Hf2Si3Te (Cmcm, No. 63)
functional: r2SCAN+rVV10
total magnetic moment per atom: 0.0 μB/atom

Mg23SnW8O48 (P1, No. 1)
functional: r2SCANh
total magnetic moment per atom: 0.0 μB/atom

Pd15B2 (P3, No. 143)
functional: r²SCAN
remark: the magnetic order is undecided
total magnetic moment per atom: 0.1 μB/atom

Li8Sn11SBr32 (C2/m)
functional: HSEsol
total magnetic moment per atom: 0.0 μB/atom

NdSb (Fm-3m, No. 225)
functional: r2SCAN+rVV10
remark: 4f moments left out
total magnetic moment per atom: 0.0 μB/atom
measured: saturation moment per atom = 1.405 μB (single crystal, in a saturating field, 1.8 K, high-field magnetization)

LuZn8Co15S32 (R3m)
functional: r²SCAN
total magnetic moment per atom: 0.0 μB/atom

BiSc3S6 (P21/m, No. 11)
functional: r²SCAN
total magnetic moment per atom: 0.0 μB/atom

TlSrPb2SnV3O12 (P-1)
functional: r²SCAN
total magnetic moment per atom: 0.0 μB/atom

Hg26SiCS26 (R3m, No. 160)
functional: HSEsol
total magnetic moment per atom: 0.0 μB/atom

Cs19InAs4S16F8 (Amm2, No. 38)
functional: r²SCAN
total magnetic moment per atom: 0.0 μB/atom

beta-CuI (P-3m1, No. 164)
functional: r²SCAN
total magnetic moment per atom: 0.0 μB/atom

Rb15Ga(BF4)Br15 (R3m, No. 160)
functional: r2SCAN+rVV10
total magnetic moment per atom: 0.0 μB/atom

Ta4Mo2Re2O23 (R32, No. 155)
functional: r2SCAN+rVV10
total magnetic moment per atom: 0.0 μB/atom

Mg6Rh (Cmcm)
functional: r²SCAN
total magnetic moment per atom: 0.0 μB/atom

Ba3Ru2O9 (Cmcm, No. 63)
functional: r²SCAN
remark: the magnetic order is undecided
total magnetic moment per atom: 0.3 μB/atom

Mn3Al (I4/mmm, No. 139)
functional: r²SCAN
total magnetic moment per atom: 0.5 μB/atom

Ta12MoO33 (C2, No. 5)
functional: r²SCAN
total magnetic moment per atom: 0.0 μB/atom

Na2SnO3 (Cmcm, No. 63)
functional: r²SCAN
total magnetic moment per atom: 0.0 μB/atom

Ag7Al7TcHF32 (P1, No. 1)
functional: r²SCAN
remark: the magnetic order is undecided
total magnetic moment per atom: 0.0 μB/atom

Ca3MgRu2Si2 (P4/nmm, No. 129)
functional: r2SCAN+rVV10
total magnetic moment per atom: 0.0 μB/atom

BaCu2Se2 (Pnma, No. 62)
functional: r²SCAN
total magnetic moment per atom: 0.0 μB/atom

KAgZrTe2S (P21/m)
functional: r2SCAN+rVV10
total magnetic moment per atom: 0.0 μB/atom

CaBe2N2 (I4/mcm, No. 140)
functional: r2SCANh
total magnetic moment per atom: 0.0 μB/atom

GdZn2RuN16H32Cl8 (P2/m, No. 10)
functional: r2SCAN+rVV10
remark: the magnetic order is undecided
total magnetic moment per atom: 0.1 μB/atom